* B2 VRu, uniaxial strain ε = +2.4% along [111]: hybrid DFT (HSE06) average volume per atom 13.2 Å3/atom; vs experiment: unstrained VRu (Pm-3m): volume = 13.37 Å³/atom (diffraction)
* tetragonal K2Li2SeTe (P4mm): DFT (r2SCAN) average volume per atom 27.2 Å3/atom
* 15R-ZnS: PET-OMat-S (machine-learned potential) average volume per atom 20.2 Å3/atom; vs experiment: volume = 19.85 Å³/atom (15-layer polytype, diffraction)
* cubic Ir7Sn (Fm-3m): DFT-PBEsol average volume per atom 14.6 Å3/atom
* BiAlO3 (P21/m): DFT-PBEsol average volume per atom 13.0 Å3/atom
* rhombohedral K4BeAsP (R3m): hybrid DFT (HSE06) average volume per atom 33.5 Å3/atom
* rhombohedral HfTi2Cr2N5 (R-3m): DFT (r2SCAN) (remark: not the ground state) average volume per atom 9.7 Å3/atom
* tetragonal NbGe2 (I4/mmm), biaxially strained by -0.75% in the (001) plane: DFT-PBEsol average volume per atom 15.8 Å3/atom